* S1 Se3 W2 (Cm, #8): PBE+D3(BJ) average volume per atom 19.2 Å3/atom
* Ga1 N3 Sc2 (I4/mmm, #139): PET-OMAD-S+D3(BJ) (machine-learned potential) average volume per atom 10.4 Å3/atom
* S2 Tl1 Y1 (R-3m, #166): vdW-DF-C09 average volume per atom 25.3 Å3/atom
* α-disodium disulfide: DFT-PBEsol average volume per atom 22.0 Å3/atom; vs experiment: NaS (R-3m): volume = 26.23 Å³/atom (diffraction)